Computed values

PET-OMat-S (machine-learned potential) run on MoPt2-type VPt2 finished: formation energy = -0.56 eV/atom [measured: formation enthalpy -111.6 kJ/mol (direct synthesis calorimetry at 1473 K)]
DFT-HSE06 run on GaAlNBi (Pmn21) (remark: doubtful: it includes the strain energy of another functional's geometry) finished: formation energy = -0.15 eV/atom
PET-OMat-S+D3(BJ) (machine-learned potential) run on orthorhombic Al5Sb3Te3 (Pmm2) finished: formation energy = -0.19 eV/atom
DFT-HSE06 run on rhombohedral LiTiPb2O6 (R3) (remark: doubtful: it includes the strain energy of another functional's geometry) finished: formation energy = -1.68 eV/atom
TM run on cubic ZrFePb2O6 (Fm-3m) (remark: doubtful: it includes the strain energy of another functional's geometry) finished: formation energy = -1.92 eV/atom
DFT-r2SCAN run on triclinic Pt3ZnPbSb (P1) finished: formation energy = -0.40 eV/atom
DFT (LDA) run on Sc3Sb2Te (P-3m1) finished: formation energy = -1.16 eV/atom
r2SCAN+D4 run on tetragonal Ba2GaO4 (I4/mmm) finished: formation energy = -2.41 eV/atom
DFT-r2SCAN run on powellite (calcium molybdenum oxide) (remark: doubtful: it includes the strain energy of another functional's geometry) finished: formation energy = -2.76 eV/atom [measured: formation enthalpy -1541.4 kJ/mol (single crystal, 298 K)]
SevenNet-0 (machine-learned potential) run on Ni4AuSn (C2/m) finished: formation energy = -0.06 eV/atom
vdW-DF-C09 run on tetragonal NaAlSiTe4 (I-4) finished: formation energy = -0.36 eV/atom
PET-OMAD-S (machine-learned potential) run on orthorhombic MgCdZnSe3 (Imm2) finished: formation energy = -0.80 eV/atom